Computed values

At the r2SCAN+U level, Mn$_{2}$O$_{3}$(OH) [C2/m] shows a net spin moment of 0.57 μB/atom.

At the r2SCANh level, double perovskite Ba2CdWO6 shows a computed energy gap of 4.36 eV.

According to r²SCAN, KCu3PtO6 [R-3m] has a crystal density of 4.50 g/cm3, a formation energy with respect to competing phases of 18 meV per atom, a cohesive energy (E$_{coh}$) of 4.06 eV atom⁻¹ and an electronic density of states at the Fermi level N(E$_{F}$) of 0.18 per eV per atom.

At the r²SCAN level, WNi$_{2}$Os [Pmmn] shows a formation energy of -0.02 eV atom⁻¹.

At the r²SCAN level, Cs$_{3}$AlF$_{6}$ [R$\bar{3}$c] shows a computed smallest direct band-gap energy E$_{g}$,dir of 6.68 eV.

According to r2SCAN+rVV10, Na2Mn3O7 [P-1] has a crystal density of 4.04 g/cm3, a formation energy with respect to competing phases of -49 meV per atom and a cohesive energy (E$_{coh}$) of 4.82 eV atom⁻¹.

According to DD-RSH-CAM with spin-orbit coupling, CsGeI3 [R3m] has a computed energy gap of 1.21 eV. Experimentally, CsGeI3 (R3m) has a band gap of 1.63 eV.

According to PBE, Rb$_{2}$GeSe$_{3}$ [C2/m] has a formation energy of -0.88 eV atom⁻¹.

According to r²SCAN, MnFe$_{2}$Se$_{4}$ [I$\bar{4}$2m] has a cell volume per atom of 24.2 Å³ per atom.

At the HSE06 level, CsSnCl$_{3}$ [R3c] shows a computed smallest direct band-gap energy E$_{g}$,dir of 3.46 eV. In the lab, CsSnCl3 (Pm-3m) shows an optical gap of 2.83 eV (at room temperature, by diffuse reflectance, on a powder).

At the r²SCAN level, PbSiO$_{3}$ [P2$_{1}$2$_{1}$2$_{1}$] shows a cell volume per atom of 15.8 Å³ per atom. In experiments on PbSiO3 (P2/c), the volume is 14.79 Å³/atom (diffraction).

According to r2SCAN+U, CrF$_{3}$ [P6/mmm] has a computed energy gap of 3.17 eV.

According to r²SCAN, ZnRh$_{2}$Te$_{4}$ [C2/m] (nonmagnetic calculation) has a bulk elastic modulus of 68 GPa.

According to HSE06+D3, MgBrCl [P2/m] has a formation energy of -1.90 eV atom⁻¹.

According to PBE, BiCrOS$_{2}$ [Pnma] has a cell volume per atom of 17.6 Å³ per atom.

At the r²SCAN level, Na$_{6}$O(SO$_{4}$)$_{2}$ [Fm$\bar{3}$m] shows a crystal density of 2.57 g/cm3, a formation energy with respect to competing phases of -13 meV per atom and a cohesive energy (E$_{coh}$) of 4.11 eV atom⁻¹.